When K3TaNb2O9 (Cm, no. 8) is calculated with MACE-MPA-0 (machine-learned potential), the bulk modulus is 103 GPa.

Experimentally, Pd3Fe (atomically ordered cubic (Cu3Au type), Pm-3m) has a bulk modulus of 183 GPa (high-pressure powder neutron diffraction). When Pd3Fe (Pm-3m, no. 221) (at the lattice parameters of Ni3Fe) is calculated with DFT-PBE, the bulk modulus is 591 GPa.

We ran DFT-PBE on scandium monosulphide (Fm-3m, no. 225) (at the lattice parameters of LaS) and found that its bulk modulus is 9 GPa.

When ZrSiTe (P4/nmm) is measured, the bulk modulus is 40.9 GPa (single crystal, high-pressure single-crystal X-ray diffraction). We ran DFT (LDA) on zirconium silicon telluride (P4/nmm, no. 129) and found that its bulk modulus is 94 GPa.

In the lab, unstrained GaSb (F-43m) shows a bulk modulus of 56.4 GPa. When GaSb (P63mc) (on the lattice of InSb) is calculated with PET-OMat-S (machine-learned potential), the bulk modulus is 17 GPa.

We ran PET-OMat-S (machine-learned potential) on ordered Sn0.5Ge0.5 (C2/m, no. 12) and found that its bulk modulus is 48 GPa.

As measured, CdS (P63mc) has a bulk modulus of 62 GPa (wurtzite, 298 K). We ran DFT-PBE on wurtzite CdS (P63mc) and found that its bulk modulus is 54 GPa.

We ran PBE+D3(BJ) on SbAlSe2Te (R3m) (on the lattice of SbScSe2Te) and found that its bulk modulus is 28 GPa.

Experimentally, Sr (fcc, Fm-3m) has a bulk modulus of 11.61 GPa (298 K, annealed). When strontium (Im-3m, no. 229) is calculated with DFT-PBE, the bulk modulus is 12 GPa.

We ran PW91 on half-Heusler YNiBi and found that its bulk modulus is 81 GPa.

When ZnSiSb2 (R3m, no. 160) is calculated with PET-OMAD-S (machine-learned potential), the bulk modulus is 52 GPa.

We ran PET-OMat-S (machine-learned potential) on CaTiCo10 (P6/mmm, no. 191) and found that its bulk modulus is 139 GPa.

When Cr6CdGe (Pm-3, no. 200) is calculated with MACE-MPA-0 (machine-learned potential), the bulk modulus is 183 GPa.

As measured, Sb2S3 (Pnma) has a bulk modulus of 27.2 GPa (300 K, synchrotron powder XRD). We ran PBE+D3(BJ) on antimony(III) sulfide (R-3m, no. 166) and found that its bulk modulus is 38 GPa.

When silver metagermanate (Cmc2_1, no. 36) is calculated with SevenNet-l3i5 (machine-learned potential), the bulk modulus is 56 GPa.

When yttrium(III) phosphide (Fm-3m, no. 225) is calculated with DFT-r2SCAN, the bulk modulus is 90 GPa.

When half-Heusler NiFeSb is calculated with PET-OMat-S (machine-learned potential) (remark: not the ground state), the bulk modulus is 113 GPa.

When WSiC2 (P63mc) is calculated with DFT-PBE, the bulk modulus is 223 GPa.

When Sc2AlN3 (P-3m1, no. 164) is calculated with PET-MAD-S 1.6 (machine-learned potential), the bulk modulus is 214 GPa.

We ran MACE-MPA-0 (machine-learned potential) on Fe2PtPd3Ni6 (Pmm2, no. 25) and found that its bulk modulus is 191 GPa.

When NiTi2S2Se2 (C2/m, no. 12) is calculated with SevenNet-0 (machine-learned potential), the bulk modulus is 88 GPa.

When Li2In (Cmcm) is calculated with PW91, the bulk modulus is 29 GPa.

As measured, CoAl (Pm-3m) has a bulk modulus of 162 GPa (CsCl type). When β-cobalt monoaluminide is calculated with SevenNet-0 (machine-learned potential), the bulk modulus is 193 GPa.

We ran PET-OMat-S+D3(BJ) (machine-learned potential) on ordered W0.25Mo0.75S2 (P-6m2, no. 187) and found that its bulk modulus is 59 GPa.

We ran SevenNet-0+D3(BJ) (machine-learned potential) on InGa7S8 (P3m1) and found that its bulk modulus is 33 GPa.

As measured, NaNbO3 (Pbcm) has a bulk modulus of 157.5 GPa (298 K). When ilmenite sodium metaniobate is calculated with DFT-PBE, the bulk modulus is 78 GPa.

We ran SevenNet-l3i5 (machine-learned potential) on Zn2WGeO6 (R3, no. 146) and found that its bulk modulus is 96 GPa.

In the lab, AlN (Fm-3m) shows a bulk modulus of 295 GPa (powder, diamond anvil cell equation of state). When rock-salt aluminium nitride is calculated with DFT-PBEsol, the bulk modulus is 265 GPa.

When AlBNP (P3m1, no. 156) is calculated with DFT-r2SCAN, the bulk modulus is 177 GPa.

In experiments on MnS2 (hauerite, Pa-3), the bulk modulus is 76 GPa (powder, isothermal, static compression). We ran PET-OMat-S (machine-learned potential) on manganese disulphide (Pnma, no. 62) (remark: doubtful: it relaxed to a cell whose proportions differ from the given one's by over 8%) and found that its bulk modulus is 52 GPa.

When Ge2Si3C3Sn2 (P3m1, no. 156) is calculated with MACE-MPA-0 (machine-learned potential), the bulk modulus is 103 GPa.

When Nb2SC (Imm2, no. 44) is calculated with SevenNet-0 (machine-learned potential), the bulk modulus is 198 GPa.